Simulation summary

Cr2 Hf1 N5 Ti2 (R3m), -3.6% isotropic strain within the (10-10) plane by PBEsol → V/N 8.9 Å³/atom
TiS (P-6m2), +1.6% biaxial strain in the (11-20) plane by PBEsol → V/N 14.6 Å³/atom; vs experiment: unstrained TiS (R-3m): volume = 14.86 Å³/atom (diffraction)
InGeS3 (P-31m) by LDA → V/N 21.3 Å³/atom
Al4 As1 N1 Sb2 (P3m1) by PET-OMat-S (machine-learned potential) → V/N 23.0 Å³/atom
Ba2 O6 Sr1 W1 (C2/m), +1.5% isotropic strain within the (010) plane by r2SCAN → V/N 16.2 Å³/atom
Sr2Cu3O5 (Cmmm), -1.6% uniaxial strain along [100] by PBEsol → V/N 12.9 Å³/atom
Fe5 Ta4 Zr1 (P4/mmm), at 6 gigapascals by HSE06 (remark: doubtful) → V/N 15.0 Å³/atom
hcp Pd (P6_3/mmc) by LAK → V/N 16.4 Å³/atom; vs experiment: Pd (Fm-3m): volume = 14.71 Å³/atom (diffraction)
Mg2AgF5 (Cmcm) by HISS+SOC → V/N 12.5 Å³/atom
Au1 Br4 Li1 Rb1 (Pmmm) by MACE-MPA-0 (machine-learned potential) → V/N 33.8 Å³/atom
As3 Pb1 V12 (Fm-3) by vdW-DF3-opt2 → V/N 13.6 Å³/atom
B1 Co1 Rh2 Sc1 (P4/mmm) by PET-OMat-S (machine-learned potential) → V/N 13.2 Å³/atom
ordered PtS1.6Se0.4 (P-3m1), at 1 gigapascals by SevenNet-0+D3(BJ) (machine-learned potential) → V/N 17.8 Å³/atom
Ag1 Au1 Ni1 Sn1 (P3m1) by PBEsol → V/N 17.0 Å³/atom
FePt2 (I41/amd) by PBEsol (remark: not the ground state) → V/N 14.0 Å³/atom
Al15 Hf5 La3 O37 (Cc) by HSE06 → V/N 11.0 Å³/atom